r²SCAN+rVV10 run on Sb₂Se₂Te [R3̄m], W-for-Sb substitution, site fraction 1/14 finished: calculated width of the largest electronic gap close to EF = 0.218 eV, calculated energy of the lowest unoccupied state relative to the highest occupied state = 0.218 eV
r2SCAN run on Ba₂WO₅ [Pnma], Cu-for-W substitution, site fraction 1/4 finished: calculated width of the largest electronic gap close to EF = 1.933 eV, calculated energy of the lowest unoccupied state relative to the highest occupied state = 0.304 eV; vs expt.: undoped Ba2WO5 (Pnma): band gap 3.9 eV (powder, UV-vis diffuse reflectance)
HSE06 run on wolframite-type MgMoO₄ finished: calculated width of the largest electronic gap close to EF = 3.950 eV, calculated energy of the lowest unoccupied state relative to the highest occupied state = 3.950 eV; vs expt.: MgMoO4 (C2/m): band gap 4.97 eV (single crystal, optical absorption edge)
HSE06 run on Li₅ReN₄ [Pmmn], Mo-for-Re substitution, site fraction 1/4 finished: calculated width of the largest electronic gap close to EF = 2.779 eV, calculated energy of the lowest unoccupied state relative to the highest occupied state = 1.134 eV, total spin magnetic moment of the cell = 1 Bohr magnetons, maximum site-projected spin moment = 0.345 Bohr magnetons
HSE06 run on La₃CuSiS₇ [P6₃], As-for-S substitution (site 3 of 3), site fraction 1/28 (remark: doubtful) finished: calculated width of the largest electronic gap close to EF = 1.136 eV
HISS run on InGaZnO₄ [R3m] finished: calculated width of the largest electronic gap close to EF = 4.124 eV, calculated energy of the lowest unoccupied state relative to the highest occupied state = 4.124 eV; vs expt.: InGaZnO4 (R-3m): band gap 3.5 eV (single crystal)
PBEsol run on spinel Mg₂GeO₄, Au-for-Ge substitution, site fraction 1/8 finished: calculated width of the largest electronic gap close to EF = 1.976 eV, calculated energy of the lowest unoccupied state relative to the highest occupied state = 0.588 eV; vs expt.: Mg2GeO4 (spinel, Fd-3m): optical gap 5.1 eV (film, spectroscopic ellipsometry)
r2SCAN run on Be₂La₂O₅ [C2/c], N-for-O substitution (site 3 of 4), site fraction 1/20 finished: calculated width of the largest electronic gap close to EF = 3.053 eV, calculated energy of the lowest unoccupied state relative to the highest occupied state = 1.076 eV
HSE06 run on NaGeBiTe₃ [P3m1] finished: calculated width of the largest electronic gap close to EF = 1.359 eV, calculated energy of the lowest unoccupied state relative to the highest occupied state = 1.359 eV
HSE06 run on GaS [R3̄m], Na-for-Ga substitution, site fraction 1/14 finished: calculated width of the largest electronic gap close to EF = 1.645 eV, calculated energy of the lowest unoccupied state relative to the highest occupied state = 1.645 eV; vs expt.: GaS (3-layer polytype, R-3m): band gap 2.55 eV (film, room-temperature photoluminescence)
HSE06 run on Ga6AlBAs8 [Pm], neutral H interstitial, 32-atom cell (remark: doubtful: a missing or small moment may come from starting with too little spin, or none) finished: calculated width of the largest electronic gap close to EF = 0.320 eV, calculated energy of the lowest unoccupied state relative to the highest occupied state = 0.000 eV, total spin magnetic moment of the cell = 0.000 Bohr magnetons, maximum site-projected spin moment = 0.000 Bohr magnetons
HSE06 run on Pb₅CdS₆ [P3̄m1], neutral Pb on the S site (site 2 of 3), calculated in a cell of 36 atoms finished: calculated width of the largest electronic gap close to EF = 0.240 eV, calculated energy of the lowest unoccupied state relative to the highest occupied state = 0.000 eV, total spin magnetic moment of the cell = 2 Bohr magnetons, maximum site-projected spin moment = 0.529 Bohr magnetons
LDA run on 4M-YSeF finished: calculated width of the largest electronic gap close to EF = 2.036 eV, calculated energy of the lowest unoccupied state relative to the highest occupied state = 2.036 eV
HLE16 run on WMo₃S₄Se₄ [Imm2], As-for-S substitution (next to 2 Mo and 1 W), dopant: As, 25% finished: calculated width of the largest electronic gap close to EF = 0.550 eV, calculated energy of the lowest unoccupied state relative to the highest occupied state = 0.000 eV
MN15 run on CuHgF₅ [P1̄], In-for-Hg substitution, site fraction 1/4 (remark: doubtful) finished: calculated width of the largest electronic gap close to EF = 2.461 eV, calculated energy of the lowest unoccupied state relative to the highest occupied state = 2.461 eV
r2SCAN run on Ca2SnO4 [Pbam], In substituting for Ca, 1 in 8 finished: calculated width of the largest electronic gap close to EF = 2.848 eV, calculated energy of the lowest unoccupied state relative to the highest occupied state = 0.000 eV; vs expt.: undoped Ca2SnO4 (Pbam): band gap 5.05 eV
HISS run on Cd₂HgZnS₄ [I4̄], neutral Hg-site vacancy, calculated in a cell of 32 atoms (remark: doubtful: the moment doesn't fit the electron count, so bands are partly filled on this k-mesh) finished: calculated width of the largest electronic gap close to EF = 1.725 eV, calculated energy of the lowest unoccupied state relative to the highest occupied state = 0.000 eV, total spin magnetic moment of the cell = 1.75 Bohr magnetons, maximum site-projected spin moment = 0.318 Bohr magnetons
HSE06 run on TiSi4C5 [Imm2], N substituting for C (next to 4 Si), 1 in 25 finished: calculated width of the largest electronic gap close to EF = 2.014 eV, calculated energy of the lowest unoccupied state relative to the highest occupied state = 0.000 eV
HSE06 run on Sr₂CaNAs [Imma], Bi-for-As substitution, site fraction 1/8 finished: calculated width of the largest electronic gap close to EF = 1.035 eV, calculated energy of the lowest unoccupied state relative to the highest occupied state = 1.035 eV
r2SCAN run on In₂Ga₃P₄As [Cm], neutral In on the Ga site (site 1 of 3), calculated in a cell of 30 atoms finished: calculated width of the largest electronic gap close to EF = 0.752 eV, calculated energy of the lowest unoccupied state relative to the highest occupied state = 0.752 eV
r2SCAN run on Cd₂Hg₂SeTe₃ [Pmm2], neutral Te-site vacancy (site 2 of 2), calculated in a cell of 32 atoms finished: calculated width of the largest electronic gap close to EF = 0.869 eV, calculated energy of the lowest unoccupied state relative to the highest occupied state = 0.869 eV
HSE06 run on MnTa₂F₁₂, two-dimensional structure finished: calculated width of the largest electronic gap close to EF = 5.506 eV, calculated energy of the lowest unoccupied state relative to the highest occupied state = 5.506 eV, maximum site-projected spin moment = 4.662 Bohr magnetons
HISS run on Ga₈TeSe₆S [P3m1], neutral Se-site vacancy (site 3 of 6), calculated in a cell of 48 atoms finished: calculated width of the largest electronic gap close to EF = 0.770 eV, calculated energy of the lowest unoccupied state relative to the highest occupied state = 0.770 eV
r²SCAN+rVV10 run on Sn₂GeSi₃N₈ [R3m], neutral Sn-site vacancy (4-fold site), calculated in a cell of 28 atoms (remark: doubtful: the moment doesn't fit the electron count, so bands are partly filled on this k-mesh) finished: calculated width of the largest electronic gap close to EF = 0.725 eV, calculated energy of the lowest unoccupied state relative to the highest occupied state = 0.000 eV
HSE06 run on FeSO₄F [C2/c] (remark: not the ground state) finished: calculated width of the largest electronic gap close to EF = 3.408 eV, calculated energy of the lowest unoccupied state relative to the highest occupied state = 3.408 eV, maximum site-projected spin moment = 4.254 Bohr magnetons; vs expt.: ordered moment 4.32 μB (for Fe, 2 K, neutron powder diffraction)
HSE06 run on GaAl₂N₃ [P31m], neutral Al-site vacancy (site 2 of 2), calculated in a cell of 36 atoms finished: calculated width of the largest electronic gap close to EF = 2.282 eV, calculated energy of the lowest unoccupied state relative to the highest occupied state = 0.684 eV, total spin magnetic moment of the cell = 3 Bohr magnetons, maximum site-projected spin moment = 0.489 Bohr magnetons; vs expt.: GaAl2N3 (alloy, P63mc): band gap 4.87 eV (film, optical transmittance and reflectance)
HSE06 run on Sr₂AgCuAs₂ [P6̄m2] finished: calculated width of the largest electronic gap close to EF = 0.602 eV, calculated energy of the lowest unoccupied state relative to the highest occupied state = 0.602 eV
rVV10 run on Hf3Zr2S6Se4 [P3m1], La substituting for Zr (next to 6 S), 1 in 6 finished: calculated width of the largest electronic gap close to EF = 0.419 eV, calculated energy of the lowest unoccupied state relative to the highest occupied state = 0.000 eV
HSE06 run on CdHgSeTe [P1], Ga-for-Hg substitution (site 2 of 3), site fraction 1/9 finished: calculated width of the largest electronic gap close to EF = 0.411 eV, calculated energy of the lowest unoccupied state relative to the highest occupied state = 0.000 eV
PBE0 run on Li2O [P42/mnm], S substituting for O, 1 in 8 finished: calculated width of the largest electronic gap close to EF = 4.984 eV, calculated energy of the lowest unoccupied state relative to the highest occupied state = 4.984 eV; vs expt.: undoped Li2O (Fm-3m): band gap 8.0 eV (single crystal)
r2SCAN run on B₃N₂As [I4̄m2] finished: calculated width of the largest electronic gap close to EF = 1.175 eV, calculated energy of the lowest unoccupied state relative to the highest occupied state = 1.175 eV
PBEsol run on FrK₂As [Fm3̄m] finished: calculated width of the largest electronic gap close to EF = 0.559 eV, calculated energy of the lowest unoccupied state relative to the highest occupied state = 0.559 eV